At the HISS level, Al₃NiPtRh (P3m1) ((0001) plane strained biaxially by -4.5%) shows a DOS within ~0.2 eV of E_F of 0.371 states/eV per atom.
At the OFR2 level, TiRhGa (P63/mmc) shows a DOS within ~0.2 eV of E_F of 0.573 states/eV per atom.
According to r2SCAN+rVV10, HfNiSc (P4/nmm) has a DOS within ~0.2 eV of E_F of 0.832 states/eV per atom.
According to r²SCAN, D022 InPd₃ (pressurized to 7.5 GPa) has a DOS within ~0.2 eV of E_F of 0.355 states/eV per atom and a mean Fermi speed of 7.380 10⁵ m/s.
According to HSE06, Ag₄Sb₂Sr (R-3m) has a DOS within ~0.2 eV of E_F of 0.097 states/eV per atom.
According to r²SCAN, Rh₇Ti (Fm-3m) ((001) plane strained biaxially by +1%) has a DOS within ~0.2 eV of E_F of 0.858 states/eV per atom, a strain energy E_s of 3.616 meV/atom and a mean in-plane stress σ_∥ (positive = tensile) of 4.090 GPa.
At the PBEsol level, GaRhRuTa (F-43m) shows a DOS within ~0.2 eV of E_F of 0.947 states/eV per atom and a mean Fermi speed of 2.454 10⁵ m/s.
At the HSE06 level, CdMoTi₂ (P4/mmm) shows a DOS within ~0.2 eV of E_F of 0.591 states/eV per atom and a mean Fermi speed of 3.639 10⁵ m/s.
At the r2SCAN+rVV10 level, HfMoSe₄ (C2/m) shows a DOS within ~0.2 eV of E_F of 0.295 states/eV per atom, a spin polarization near the Fermi level of 91.12 % and a largest local magnetic moment (spin contribution) of 1.764 μ_B.
According to r²SCAN, AlC₄Hf₂Ta (Pmmm) has a DOS within ~0.2 eV of E_F of 0.116 states/eV per atom.
At the HISS+SOC level, GeIrTa (P-6m2) shows a DOS within ~0.2 eV of E_F of 0.157 states/eV per atom.
At the WC level, Lu₃MgN (Pm-3m) shows a DOS within ~0.2 eV of E_F of 1.080 states/eV per atom.
According to PBEsol, LaRh2Si2N (I4/mmm) (+3% biaxial strain in the (100) plane) has a DOS within ~0.2 eV of E_F of 0.433 states/eV per atom, a strain energy E_s of 23.12 meV/atom and a mean in-plane stress σ_∥ (positive = tensile) of 7.557 GPa.
According to HSE06, Y2AuAg3 (P4mm) has a DOS within ~0.2 eV of E_F of 0.318 states/eV per atom.
At the PBEsol level, AgAsSe (P-3m1) (on the lattice of CuAsSe) shows a DOS within ~0.2 eV of E_F of 0.343 states/eV per atom, a Drude plasma energy ħω_p averaged over directions of 3.549 eV, an intraband plasma frequency ω_p (E ∥ ab) of 3.982 eV, a bare c-axis plasma frequency ω_p,c of 2.465 eV, a ρ × λ (directional average) of 22.53 10⁻¹⁶ Ω m² and an in-plane ρλ product of 18.18 10⁻¹⁶ Ω m².
According to BEEF-vdW, IrPtRuTi (Pmmm) has a DOS within ~0.2 eV of E_F of 0.832 states/eV per atom and a mean Fermi speed of 4.196 10⁵ m/s.
At the HSE06 level, FeGe₃Mn₄ (P4/mmm) shows a DOS within ~0.2 eV of E_F of 0.440 states/eV per atom, a spin polarization near the Fermi level of -44.28 % and a largest local magnetic moment (spin contribution) of 4.409 μ_B.
At the PBEsol level, NSc₂Ti (Immm) (constrained to the Sc₂ZrN lattice) shows a DOS within ~0.2 eV of E_F of 0.933 states/eV per atom, a mean Fermi speed of 2.112 10⁵ m/s, a Drude plasma energy ħω_p averaged over directions of 2.834 eV and a ρ × λ (directional average) of 14.95 10⁻¹⁶ Ω m².
According to PBEsol, GeHf₂ (I4/mcm) (under +4.5% shear between [001] and [110]) has a DOS within ~0.2 eV of E_F of 0.393 states/eV per atom, a strain energy E_s of 14.05 meV/atom and a stress in shear of 5.295 GPa.
At the PBEsol level, Cu₂Mg₂O₅Zn (Imm2) (constrained to the Mg₂ZnCd₂O₅ lattice) shows a DOS within ~0.2 eV of E_F of 0.584 states/eV per atom, a spin polarization near the Fermi level of -88.18 % and a largest local magnetic moment (spin contribution) of 0.582 μ_B.
According to LDA, Ba₂Rh (P-3m1) has a DOS within ~0.2 eV of E_F of 0.662 states/eV per atom and a mean Fermi speed of 4.612 10⁵ m/s.
According to LDA, CTi₄ (I4₁/amd) has a DOS within ~0.2 eV of E_F of 1.203 states/eV per atom.
At the rSCAN level, CuSn₂ (Fm-3m) (constrained to the PdSn₂ lattice) (remark: doubtful) shows a DOS within ~0.2 eV of E_F of 0.488 states/eV per atom and a mean Fermi speed of 11.05 10⁵ m/s.
At the PBEsol level, Ga₂GeZr (P4/mmm) shows a DOS within ~0.2 eV of E_F of 0.447 states/eV per atom, a modulus of rigidity (Hill average) of 35.55 GPa, an isotropic Young's modulus in the Voigt–Reuss–Hill (VRH) scheme of 95.82 GPa, a second-order elastic constant C11 of 137.2 GPa, a second-order elastic constant C12 of 86.64 GPa and a second-order elastic constant C13 of 92.31 GPa.
According to PBEsol, Ir₆TiZr (P4/mmm) has a DOS within ~0.2 eV of E_F of 0.707 states/eV per atom, a modulus of rigidity (Hill average) of 169.9 GPa, an isotropic Young's modulus in the Voigt–Reuss–Hill (VRH) scheme of 431.0 GPa, a second-order elastic constant C11 of 564.9 GPa, a second-order elastic constant C12 of 118.9 GPa and a second-order elastic constant C13 of 240.8 GPa.
According to r²SCAN, MgZn₅ (R32) has a DOS within ~0.2 eV of E_F of 0.206 states/eV per atom, a Drude plasma energy ħω_p averaged over directions of 7.557 eV, an intraband plasma frequency ω_p (E ∥ ab) of 6.359 eV, a bare c-axis plasma frequency ω_p,c of 9.509 eV, a ρ × λ (directional average) of 11.44 10⁻¹⁶ Ω m² and an in-plane ρλ product of 14.75 10⁻¹⁶ Ω m².
According to LAK, L10 FeNi (P4/mmm) ((110) plane strained biaxially by +0.5%) has a DOS within ~0.2 eV of E_F of 0.677 states/eV per atom, a spin polarization near the Fermi level of -64.92 %, a largest local magnetic moment (spin contribution) of 3.083 μ_B, a strain energy E_s of 0.309 meV/atom and a mean in-plane stress σ_∥ (positive = tensile) of 0.757 GPa. Experiment gives unstrained FeNi (alloy, Fm-3m) an ordered moment of 2.6 μB (for Fe, neutron diffuse scattering).
According to HISS, GaSiTi (Cmcm) has a DOS within ~0.2 eV of E_F of 0.303 states/eV per atom.
At the PBEsol level, MnFe2 (Cmcm) (-2.4% biaxial strain in the (100) plane) shows a DOS within ~0.2 eV of E_F of 1.074 states/eV per atom, a strain energy E_s of 23.79 meV/atom and a mean in-plane stress σ_∥ (positive = tensile) of -16.71 GPa.
According to r²SCAN, MgPtCuSn (F-43m) has a DOS within ~0.2 eV of E_F of 0.240 states/eV per atom and a mean Fermi speed of 11.48 10⁵ m/s.
At the LDA level, Cd₄S₃Se₂Sn (Imm2) shows a DOS within ~0.2 eV of E_F of 0.138 states/eV per atom.
According to PBEsol, In₂NiPd₃ (P-3m1) (constrained to the NiCu₃In₂ lattice) has a DOS within ~0.2 eV of E_F of 0.368 states/eV per atom.